r2SCAN run on LuSF (R-3m) finished: highest vibration at Γ, without the longitudinal shift = 472 cm⁻¹, strongest Raman line between 120 and 400 cm⁻¹ = 221 cm⁻¹, scattering efficiency of the strongest Raman line between 120 and 400 cm⁻¹ = 277.4 10⁻⁹ per cm and steradian, scattering efficiency of all the Raman lines between 120 and 400 cm⁻¹, longitudinal ones aside = 339.1 10⁻⁹ per cm and steradian, share of the strongest Raman line between 120 and 400 cm⁻¹ in the spectrum's area = 81 %
r2SCAN run on Lu2ZnO2I4 (P-4m2) finished: highest vibration at Γ, without the longitudinal shift = 518 cm⁻¹, strongest Raman line between 120 and 400 cm⁻¹ = 122 cm⁻¹, scattering efficiency of the strongest Raman line between 120 and 400 cm⁻¹ = 338.2 10⁻⁹ per cm and steradian, scattering efficiency of all the Raman lines between 120 and 400 cm⁻¹, longitudinal ones aside = 367.8 10⁻⁹ per cm and steradian, share of the strongest Raman line between 120 and 400 cm⁻¹ in the spectrum's area = 59 %
r2SCAN run on CaCu5 (P6/mmm) finished: highest vibration at Γ, without the longitudinal shift = 262 cm⁻¹, lowest optical vibration = 102 cm⁻¹, frequency of Ca in step with its own copies = 166 cm⁻¹
r2SCAN run on PbFCl-type calcium fluorobromide (P4/nmm) finished: highest vibration at Γ, without the longitudinal shift = 358 cm⁻¹, strongest Raman line between 120 and 400 cm⁻¹ = 251 cm⁻¹, scattering efficiency of the strongest Raman line between 120 and 400 cm⁻¹ = 18.8 10⁻⁹ per cm and steradian, scattering efficiency of all the Raman lines between 120 and 400 cm⁻¹, longitudinal ones aside = 30.5 10⁻⁹ per cm and steradian, share of the strongest Raman line between 120 and 400 cm⁻¹ in the spectrum's area = 18 %
r2SCAN run on K2MoO4(CO2) (C2) finished: highest vibration at Γ, without the longitudinal shift = 2390 cm⁻¹, strongest Raman line between 700 and 1400 cm⁻¹ = 905 cm⁻¹, scattering efficiency of the strongest Raman line between 700 and 1400 cm⁻¹ = 52.8 10⁻⁹ per cm and steradian, scattering efficiency of all the Raman lines between 700 and 1400 cm⁻¹, longitudinal ones aside = 89.5 10⁻⁹ per cm and steradian, share of the strongest Raman line between 700 and 1400 cm⁻¹ in the spectrum's area = 17 %
r2SCAN run on beta-ErH2 (Fm-3m) finished: highest vibration at Γ, without the longitudinal shift = 1179 cm⁻¹, lowest optical vibration = 941 cm⁻¹, frequency of H with the other atoms held = 1064 cm⁻¹
r2SCAN run on SrCaLaH7 (P3m1) finished: highest vibration at Γ, without the longitudinal shift = 1138 cm⁻¹, frequency of the strongest infrared line = 561 cm⁻¹, share of the strongest infrared line in the strength of all = 36 %, strength of the strongest infrared line = 8896 km/mol per formula unit, strength per volume of all the infrared lines = 186.30 km/mol per Å³
r2SCAN run on RbCuF6 (R-3) finished: highest vibration at Γ, without the longitudinal shift = 658 cm⁻¹, frequency of the strongest Raman line = 563 cm⁻¹, scattering efficiency of the strongest Raman line above 50 cm⁻¹ = 2243.0 10⁻⁹ per cm and steradian, scattering efficiency of all the Raman lines above 50 cm⁻¹, longitudinal ones aside = 4493.3 10⁻⁹ per cm and steradian, share of the strongest Raman line in the area of all above 50 cm⁻¹, longitudinal ones aside = 50 %
r2SCAN run on L12 ScRh3 finished: highest vibration at Γ, without the longitudinal shift = 239 cm⁻¹, lowest optical vibration = 152 cm⁻¹, frequency of Sc in step with its own copies = 204 cm⁻¹
r2SCAN run on LiNiH3 (Pm-3m) finished: highest vibration at Γ, without the longitudinal shift = 1742 cm⁻¹, lowest optical vibration = 220 cm⁻¹, frequency of H in step with its own copies = 1157 cm⁻¹
r2SCAN run on NaAu4Zn4 (P4/mbm) finished: highest vibration at Γ, without the longitudinal shift = 212 cm⁻¹, lowest optical vibration = 14 cm⁻¹, frequency of Na in step with its own copies = 145 cm⁻¹
r2SCAN run on Li7Si2 (P-3m1) finished: highest vibration at Γ, without the longitudinal shift = 419 cm⁻¹, lowest optical vibration = 110 cm⁻¹, root-mean-square frequency of the vibrations = 305 cm⁻¹
r2SCAN+rVV10 run on Ra2TiO4 (Cmcm) finished: highest vibration at Γ, without the longitudinal shift = 601 cm⁻¹, scattering efficiency of the strongest Raman line between 120 and 400 cm⁻¹ = 591.5 10⁻⁹ per cm and steradian, scattering efficiency of all the Raman lines between 120 and 400 cm⁻¹, longitudinal ones aside = 1510.3 10⁻⁹ per cm and steradian, share of the strongest Raman line between 120 and 400 cm⁻¹ in the spectrum's area = 28 %
r2SCAN+rVV10 run on Mg2ZnCl6 (P-31m) finished: highest vibration at Γ, without the longitudinal shift = 331 cm⁻¹, strongest Raman line between 120 and 400 cm⁻¹ = 252 cm⁻¹, scattering efficiency of the strongest Raman line between 120 and 400 cm⁻¹ = 141.8 10⁻⁹ per cm and steradian, scattering efficiency of all the Raman lines between 120 and 400 cm⁻¹, longitudinal ones aside = 155.0 10⁻⁹ per cm and steradian, share of the strongest Raman line between 120 and 400 cm⁻¹ in the spectrum's area = 92 %
r2SCAN run on K2CoCuH6 (I4/mmm) finished: highest vibration at Γ, without the longitudinal shift = 1841 cm⁻¹, frequency of the strongest infrared line = 1371 cm⁻¹, share of the strongest infrared line in the strength of all = 67 %, strength of the strongest infrared line = 10419 km/mol per formula unit, strength per volume of all the infrared lines = 141.55 km/mol per Å³
r2SCAN+rVV10 run on RbGaBr3 (P21/c) finished: highest vibration at Γ, without the longitudinal shift = 314 cm⁻¹, strongest Raman line between 120 and 400 cm⁻¹ = 166 cm⁻¹, scattering efficiency of the strongest Raman line between 120 and 400 cm⁻¹ = 342.1 10⁻⁹ per cm and steradian, scattering efficiency of all the Raman lines between 120 and 400 cm⁻¹, longitudinal ones aside = 384.7 10⁻⁹ per cm and steradian, share of the strongest Raman line between 120 and 400 cm⁻¹ in the spectrum's area = 40 %
r2SCAN run on Na3CoC3O3 (P-62m) finished: highest vibration at Γ, without the longitudinal shift = 1745 cm⁻¹, frequency of the strongest infrared line = 1616 cm⁻¹, share of the strongest infrared line in the strength of all = 85 %, strength of the strongest infrared line = 7324 km/mol per formula unit, strength per volume of all the infrared lines = 56.41 km/mol per Å³
r2SCAN run on potassium difluoroiodate (P-421m) finished: highest vibration at Γ, without the longitudinal shift = 840 cm⁻¹
r2SCAN run on thulium dihydride (Fm-3m) finished: highest vibration at Γ, without the longitudinal shift = 1197 cm⁻¹, lowest optical vibration = 954 cm⁻¹, frequency of H in step with its own copies = 1080 cm⁻¹
r2SCAN run on Ti2B2N (R-3m) finished: highest vibration at Γ, without the longitudinal shift = 937 cm⁻¹, lowest optical vibration = 246 cm⁻¹, root-mean-square frequency of the vibrations = 510 cm⁻¹
r2SCAN run on Cs2LiVO4 (Cmc21) finished: highest vibration at Γ, without the longitudinal shift = 873 cm⁻¹, frequency of the strongest Raman line = 847 cm⁻¹, scattering efficiency of the strongest Raman line above 50 cm⁻¹ = 83.6 10⁻⁹ per cm and steradian, scattering efficiency of all the Raman lines above 50 cm⁻¹, longitudinal ones aside = 307.9 10⁻⁹ per cm and steradian, share of the strongest Raman line in the area of all above 50 cm⁻¹, longitudinal ones aside = 27 %
r2SCAN run on Li2MgHfS4 (I-4) finished: highest vibration at Γ, without the longitudinal shift = 377 cm⁻¹, strongest Raman line between 120 and 400 cm⁻¹ = 377 cm⁻¹, scattering efficiency of the strongest Raman line between 120 and 400 cm⁻¹ = 135.8 10⁻⁹ per cm and steradian, scattering efficiency of all the Raman lines between 120 and 400 cm⁻¹, longitudinal ones aside = 468.5 10⁻⁹ per cm and steradian, share of the strongest Raman line between 120 and 400 cm⁻¹ in the spectrum's area = 29 %
r2SCAN run on CaNi2P4 (I4/mmm) finished: highest vibration at Γ, without the longitudinal shift = 518 cm⁻¹, lowest optical vibration = 82 cm⁻¹, frequency of Ca in step with its own copies = 135 cm⁻¹
r2SCAN run on CsNbO3 (C2/m) finished: highest vibration at Γ, without the longitudinal shift = 832 cm⁻¹, scattering efficiency of the strongest Raman line between 120 and 400 cm⁻¹ = 83.9 10⁻⁹ per cm and steradian, scattering efficiency of all the Raman lines between 120 and 400 cm⁻¹, longitudinal ones aside = 599.4 10⁻⁹ per cm and steradian, share of the strongest Raman line between 120 and 400 cm⁻¹ in the spectrum's area = 6 %
r2SCAN+rVV10 run on Tl2(C3H6)(B12H12) (P1) finished: highest vibration at Γ, without the longitudinal shift = 3244 cm⁻¹, strongest Raman line between 700 and 1400 cm⁻¹ = 761 cm⁻¹, scattering efficiency of the strongest Raman line between 700 and 1400 cm⁻¹ = 244.2 10⁻⁹ per cm and steradian, scattering efficiency of all the Raman lines between 700 and 1400 cm⁻¹, longitudinal ones aside = 488.8 10⁻⁹ per cm and steradian, share of the strongest Raman line between 700 and 1400 cm⁻¹ in the spectrum's area = 20 %
r2SCAN run on Li2OsSi (R-3m) finished: highest vibration at Γ, without the longitudinal shift = 559 cm⁻¹, lowest optical vibration = 91 cm⁻¹, root-mean-square frequency of the vibrations = 336 cm⁻¹
r2SCAN run on zinc blende silicon phosphide finished: highest vibration at Γ, without the longitudinal shift = 400 cm⁻¹, lowest optical vibration = 400 cm⁻¹, root-mean-square frequency of the vibrations = 283 cm⁻¹; vs measured: SiP (Cmc21): highest zone-centre phonon 554 cm⁻¹ (polarised Raman)
r2SCAN+rVV10 run on ScI2Cl (C2/m) finished: highest vibration at Γ, without the longitudinal shift = 307 cm⁻¹, strongest Raman line between 120 and 400 cm⁻¹ = 195 cm⁻¹, scattering efficiency of the strongest Raman line between 120 and 400 cm⁻¹ = 312.2 10⁻⁹ per cm and steradian, scattering efficiency of all the Raman lines between 120 and 400 cm⁻¹, longitudinal ones aside = 456.4 10⁻⁹ per cm and steradian, share of the strongest Raman line between 120 and 400 cm⁻¹ in the area of all above 50 cm⁻¹, longitudinal ones aside = 19 %
r2SCAN run on RaMnGaN4 (I-4) finished: highest vibration at Γ, without the longitudinal shift = 994 cm⁻¹, frequency of the strongest infrared line = 801 cm⁻¹, share of the strongest infrared line in the strength of all = 59 %, strength of the strongest infrared line = 8388 km/mol per formula unit, strength per volume of all the infrared lines = 117.99 km/mol per Å³
r2SCAN run on LiWO3(OH) (P-1) finished: highest vibration at Γ, without the longitudinal shift = 3254 cm⁻¹, strongest Raman line between 700 and 1400 cm⁻¹ = 751 cm⁻¹, scattering efficiency of the strongest Raman line between 700 and 1400 cm⁻¹ = 744.1 10⁻⁹ per cm and steradian, scattering efficiency of all the Raman lines between 700 and 1400 cm⁻¹, longitudinal ones aside = 1293.1 10⁻⁹ per cm and steradian, share of the strongest Raman line between 700 and 1400 cm⁻¹ in the spectrum's area = 31 %
r2SCAN+rVV10 run on tetragonal bismuth chloride oxide (P4/nmm) finished: highest vibration at Γ, without the longitudinal shift = 487 cm⁻¹, strongest Raman line between 120 and 400 cm⁻¹ = 149 cm⁻¹, scattering efficiency of the strongest Raman line between 120 and 400 cm⁻¹ = 786.4 10⁻⁹ per cm and steradian, scattering efficiency of all the Raman lines between 120 and 400 cm⁻¹, longitudinal ones aside = 1181.7 10⁻⁹ per cm and steradian, share of the strongest Raman line between 120 and 400 cm⁻¹ in the spectrum's area = 52 %
r2SCAN run on NaIr(HF2)2F2 (C2/m) finished: highest vibration at Γ, without the longitudinal shift = 1382 cm⁻¹, frequency of the strongest infrared line = 1259 cm⁻¹, share of the strongest infrared line in the strength of all = 69 %, strength of the strongest infrared line = 9858 km/mol per formula unit, strength per volume of all the infrared lines = 114.10 km/mol per Å³